Simulation summary

According to GGA-PBEsol, Li9Mg2CoO3 (No. 164) has a formation energy of -0.70 eV/atom.

According to PBEsol+SOC, the (100) surface of NpPd2Ge2 (I4/mmm) (4.1 Å film) has a work function of 4.34 eV.

At the r²SCAN level, the Br_Se defect (next to 2 Cu and 3 Sc) in ScCuSe2 (No. 10) (6.25% Br) shows a calculated widest gap near the Fermi level of 0.635 eV and a calculated gap between filled and empty levels of 0.000 eV.

At the GGA-PBEsol level, the Cd_Mn defect (next to 4 Nb and 4 Ti) in Ti3NbMn4 (No. 47) (6.25% Cd) shows a spin polarisation near the Fermi level of -16.38 %, a net spin moment of the cell of 3.332 μB and a largest spin moment on one atom of 0.413 μB.

According to GGA-PBEsol, a (0001) slab of YLuO3 (No. 148) (14.9 Å film) has a surface energy of 1.52 J/m2.

According to HSE, a (100) slab of CaTiN2 (No. 59) (7.2 Å film) has a calculated band gap of 2.66 eV.

According to r2SCAN+SOC, the Ga_In defect in Ag5In (No. 189) (1 in 6) has a density of states within about 0.4 eV of the Fermi level of 0.269 states/eV per atom.

According to EV93, Sc2S2Te (No. 71) has a hole mass (harmonic mean over directions) of 0.302 m_e.

At the r2SCAN+rVV10 level, the V_Se× defect (site 3 of 4) in Ta2WSe4Te2 (No. 156) (36-atom cell) shows a mean outward shift of the defect site's first shell of neighbours of 0.249 Å and a largest shift of a host atom of 0.587 Å.

According to r²SCAN, the (10-10) surface of Sc2S (P63/mmc) (11.9 Å film) has a surface energy of 1.35 J/m2.

According to AM05, a (0001)-oriented film of Cu3Sn (about 8 Å thick) has a calculated band gap of 0.00 eV.

According to r2SCAN+D3(BJ), a (110) slab of RuIrCuAl (No. 99) (10.1 Å film) has a work function of 4.91 eV.

At the HSE level, the Cd_Au defect in AuSb2S2 (No. 2) (1 in 6) shows a density of states within about 0.4 eV of the Fermi level of 0.176 states/eV per atom.

According to HSE, Sc8InS4 (No. 87) (remark: doubtful: it includes the strain energy of another functional's geometry) has a formation energy of -1.33 eV/atom.

According to HSE, Sr2ZnGa2 (No. 12) has a calculated band gap of 0.00 eV.

At the PET-OMat-S (machine-learned potential) level, the (110) surface of NdN (Fm-3m) (5.3 Å film) shows a surface energy of 1.88 J/m2.

At the r²SCAN level, the V_F× defect (6-fold site) in Cs2ZnF5 (No. 123) (32-atom cell, from the pure elements) shows a formation energy of 0.66 eV.

At the HSE level, a (110) slab of MnCo4Pd (No. 10) (8.9 Å film) (remark: doubtful: it includes the strain energy of another functional's geometry) shows a surface energy of 1.48 J/m2.

According to r2SCAN+D3(BJ)-ATM, the Y_Zr defect (site 1 of 2) in HfZr3O8 (No. 21) (1 in 12) has a net spin moment of the cell of 1 μB and a largest spin moment on one atom of 0.102 μB.

According to r2SCAN+rVV10, Pb substituting for Na in Na2CdBr4 (Cmmm) (1 in 8) has a substitution energy of 3.80 eV.

According to GGA-PBEsol, Ca6Pd2Ge (P-62m) (remark: without LO-TO splitting) has a highest zone-center phonon frequency of 233 cm-1.

According to PET-OMat-S (machine-learned potential), RhPd (No. 156) has a formation energy of 0.04 eV/atom.

At the r²SCAN level, the Zr_Mg defect in wolframite-type MgMoO4 (No. 13) (1 in 4) shows a calculated widest gap near the Fermi level of 2.433 eV and a calculated gap between filled and empty levels of 0.059 eV. When undoped MgMoO4 (C2/m) is measured, the band gap is 4.97 eV (single crystal, optical absorption edge).

According to PET-OMat-S (machine-learned potential), the (110) surface of MoGaO4 (I41md) (4.6 Å film) has a surface energy of 0.90 J/m2.